Computed values

Nb2CPb [P6_3/mmc]; PET-OMat-S (machine-learned potential); bulk modulus K 131 GPa
Zr5Bi3Sb [P6_3/mcm]; MACE-MPA-0 (machine-learned potential); bulk modulus K 99 GPa
RuNi4Si10 [R-3m]; SevenNet-0 (machine-learned potential); bulk modulus K 151 GPa
La2GaAlO6 [P4/mmm]; MACE-MPA-0 (machine-learned potential); bulk modulus K 196 GPa
Cr6RuPdN2 [P4/mmm]; SevenNet-l3i5 (machine-learned potential); bulk modulus K 272 GPa
MoOs2Al [Fm-3m]; PBE; bulk modulus K 282 GPa
HfMoN2 [P-3m1]; PET-MAD-S 1.6 (machine-learned potential); bulk modulus K 265 GPa
OsPt2 [Immm]; PBE; bulk modulus K 300 GPa
TiTaSiGe [Pmmm]; PET-OMat-S (machine-learned potential); bulk modulus K 145 GPa
molybdenum [Im-3m]; PBE; bulk modulus K 257 GPa [experimental value: bulk modulus = 261 GPa (293 K)]
WZ indium monoarsenide; PET-OMat-S (machine-learned potential); bulk modulus K 47 GPa [experimental value: InAs (zincblende, F-43m): bulk modulus = 57.9 GPa]
rock-salt sodium bromide; r²SCAN; bulk modulus K 23 GPa [experimental value: bulk modulus = 19.9 GPa (298 K)]
Li2BiAsF12 [P-1]; SevenNet-l3i5 (machine-learned potential); bulk modulus K 16 GPa
PtCoNi2Si4 [Pm]; PET-OMat-S (machine-learned potential); bulk modulus K 175 GPa
Fe5Co6Pt2Ni [P4mm]; PET-OMat-S (machine-learned potential); bulk modulus K 183 GPa
HfTi3Si8 [Imm2]; MACE-MPA-0 (machine-learned potential); bulk modulus K 151 GPa
SnSi5C2Ge4 [Cm]; GFN1-xTB (tight binding); bulk modulus K 92 GPa
Hg3S2Se [C2]; PBE+D3(BJ) (remark: doubtful); bulk modulus K 23 GPa
Sn2GeSiO8 [Cmm2]; SevenNet-l3i5 (machine-learned potential); bulk modulus K 198 GPa
Ge3Si [P-4m2]; PBEsol; bulk modulus K 74 GPa
AlB2-type titanium diboride [P6/mmm]; PET-OMAD-S (machine-learned potential); bulk modulus K 242 GPa [experimental value: bulk modulus = 247.5 GPa]
Mn3FePt12 [P4/mmm]; PET-OMat-S (machine-learned potential); bulk modulus K 192 GPa
TiPtS4 [P3m1]; MACE-MPA-0+D3(BJ) (machine-learned potential); bulk modulus K 55 GPa
perovskite-type LaRh3B, at p = 4 GPa; PET-OMat-S (machine-learned potential); bulk modulus K 184 GPa